TlHgCl3 (Pnma) was studied in HSE06, where its theoretical bandgap equals 4.09 eV. In the lab, it shows a band gap of 2.74 eV (single crystal, 292 K, optical absorption edge).